DFT results

| formula | symmetry | case | experiment | functional | remark | magnetic moment per atom [μ_B/atom] |
|---|---|---|---|---|---|---|
| Ni₂AuCu(100) | #119 | 3.7 Å thick film | - | PBEsol | doubtful | 0.23 |
| CaCu3Si4O12 | Im-3 | - | - | r2SCAN+rVV10 | - | 0.15 |
| Hf₂CrRh(110) | #123 | 9.0 Å thick film | - | HISS | - | 0.66 |
| Fe3AlGe | R-3m | (10-11) surface, 12.6 Å film | - | PBEsol | - | 0.97 |
| CaIrO3 | R-3 | (0001) surface, 19.4 Å film | - | r2SCAN | - | 0.20 |
| CoSnF₆(101̄0) | #148 | 4.5 Å thick film | - | HSE06 | - | 0.38 |
| V₃PO₇(112̄0) | #160 | 12.0 Å thick film | - | HISS | - | 0.55 |
| Co2Pt4CuAl | Cm | (010) surface, 4.1 Å film | - | r2SCAN | - | 0.67 |
| NbMo₂CrN₂ | #99 | - | - | r2SCAN | doubtful | 0.36 |
| CrMnAl(100) | #107 | 7.1 Å thick film | - | MS1 | doubtful | 0.75 |
| Fe₅Pt₄Ni | #47 | - | - | r2SCAN | - | 1.75 |
| Pb2FeBiO6 | C2/m | - | - | PBEsol | not the ground state | 0.30 |
| europium dicarbide | #139 | - | EuC2 (C2/c): saturation moment per atom 2.233 μB (ceramic, 2.5 K, vibrating sample magnetometry up to 14 T) | PBEsol | - | 2.24 |
| Ti3In | Fm-3m | (110) surface, 9.3 Å film | - | v2-sregTM | doubtful: the cells may differ in a second way, such as a distortion that only some of them made, so their differences needn't come from the stated change | 0.14 |
| CoAg₂Cu | #160 | - | - | PBEsol | - | 0.41 |
| Ta₂CrS₆ | #12 | atomically thin sheet, layer count 2 | - | r2SCAN | - | 0.28 |